First-principles data

PBEsol+DMFT gives super-tetragonal BiFeO$_3$ (+3% [100] uniaxial strain) a largest lasting moment of a d shell in the paramagnet of 4.667 μB and a largest instantaneous moment of a d shell of 4.697 μB.
EAM (force field) predicts that Fe$_2$Pd$_2$Ni$_3$ (#12) has a bulk modulus of 150 GPa.
r2SCAN meta-GGA gives Mg$_2$Co$_2$Pb (#127) (remark: doubtful; without LO-TO splitting) a top optical phonon of 283 cm⁻¹.
HSE06 hybrid DFT gives AlRuNi$_2$C (#123) an elastic constant C33 of 583.2 GPa, an elastic constant C44 of 96.76 GPa, a Poisson's ratio (Hill average) of 0.312, a longitudinal speed of sound in a polycrystal of 7.050 km/s, a transverse speed of sound in a polycrystal of 3.688 km/s and an elastic Debye temperature of 550.9 K.
DFT-LDA gives BaPdIrSi$_2$ (#119) a volume of 19.6 Å³ per atom.
DD-RSH-CAM gives Al$_2$SSe$_2$ (#9) a calculated smallest direct gap of 4.189 eV.
DFT (PBEsol) predicts that MgCuSe2 (P-6m2) has a density of states within about 0.2 eV of the Fermi level of 0.439 states/eV per atom, a mean Fermi velocity of 3.804 10⁵ m/s, a shear modulus (Hill average) of 14.22 GPa, a Young's modulus (Hill average) of 39.67 GPa, an elastic constant C11 of 85.17 GPa and an elastic constant C12 of 71.62 GPa.
MACE-MPA-0 (machine-learned potential) gives Hf8In (I4/mmm) a lowest optical phonon at the zone centre (negative if imaginary) of 65.60 cm⁻¹.
OFR2 gives Ti5Co6Ni (Immm) (remark: doubtful: it includes the strain energy of another functional's geometry) an energy of formation of -0.38 eV per atom.
DFT (PBEsol) predicts that Mg$_2$Hg$_2$ZnTe$_5$ (#119) (-1% equibiaxial strain in (001)) has a mean electron mass of 0.06 electron masses.
DFT (PBEsol) gives CrPt$_9$Cu$_2$ (#123) a density of states within about 0.4 eV of the Fermi level of 1.025 states/eV per atom, a spin polarisation near the Fermi level of 15.37 % and a largest spin moment on one atom of 2.330 μB.
r2SCAN meta-GGA predicts that InGa$_6$P$_3$As$_4$ (#160) has a calculated band gap of 1.07 eV.
PET-OMat-S (machine-learned potential) gives W$_6$Ni$_7$ (#166) a volume of 13.0 Å³ per atom.
DFT (PBEsol) gives Ag2TiN2 (P-3m1) a bulk modulus of 168 GPa.
r2SCAN meta-GGA predicts that Li$_6$AsBi (#187) has a calculated band gap of 0.68 eV.
rev-vdW-DF2 predicts that Ca2MnCl6 (R-3) has an elastic constant C44 of 5.94 GPa, a largest spin moment on one atom of 4.430 μB and a Poisson's ratio (Hill average) of 0.270.
MACE-MPA-0 (machine-learned potential) gives Ta$_3$RhFe$_2$Al$_3$ (#189) a volume of 14.7 Å³ per atom.
HSE06 hybrid DFT gives Cu$_3$FeSe$_2$S$_2$ (#35) an energy of formation of -0.30 eV per atom.
HSE12s predicts that VSiC$_2$ (#156) (+0.5% [11$\bar{2}$0] uniaxial strain) has a calculated band gap of 0.00 eV.
HSE06 hybrid DFT predicts that Ti2Cu3 (I4/mmm) (+2.25% shear strain between [001] and [100]) has a calculated band gap of 0.00 eV.
HLE17 gives Sr$_2$ZrPbO$_6$ (#146) a mean electron mass of 0.52 electron masses.
rVV10 gives C$_{12}$H$_4$F$_4$Cl$_2$O$_2$ (#2) a volume of 12.3 Å³ per atom.
DFT (PBEsol) predicts that Zr$_3$Rh (#223) (using the Nb$_3$Rh cell parameters) has a calculated band gap of 0.00 eV. When unstrained Zr3Rh (phase not stated) is measured, the band gap is 0 eV (a metal, no gap).
PET-OMat-S (machine-learned potential) gives Mg10SeSTe8 (C222) an energy of formation of -0.95 eV per atom.
HSE06+D3(BJ) gives C$_3$H$_3$IN$_2$O$_3$ (#11) (at 1.5 gigapascals) a lowest optical phonon at the zone centre (negative if imaginary) of 41.17 cm⁻¹.
DFT (PBEsol) predicts that Mg$_2$CuO$_2$Cl$_2$ (#139) has a volume of 14.7 Å³ per atom.
DFT (PBEsol) gives Ni$_3$Cu$_3$Ga$_2$ (#47) a volume of 11.4 Å³ per atom.
r²SCAN+rVV10 gives Ta2Nb3Au (Cmmm) a volume of 17.6 Å³ per atom.
rev-vdW-DF2 predicts that SrBi$_2$O$_4$ (#12) (-1% equibiaxial strain in (100)) has an energy relative to the unstrained cell of 1.165 meV/atom and a mean in-plane stress, positive in tension of -0.794 GPa.
HSE06 hybrid DFT predicts that 87R-SiC (#160) (+0.8% equibiaxial strain in (0001)) has a calculated band gap of 2.86 eV. As measured, unstrained SiC (4H, P63mc) has a band gap of 3.2 eV (scanning tunnelling spectroscopy).
r2SCAN meta-GGA gives Ba5SrTi4O14 (Amm2) (+0.5% uniaxial strain along [001]) a volume of 14.1 Å³ per atom.
r2SCAN meta-GGA predicts that InB$_3$N$_4$ (#38) (-0.75% equibiaxial strain in (010)) has a calculated band gap of 0.89 eV.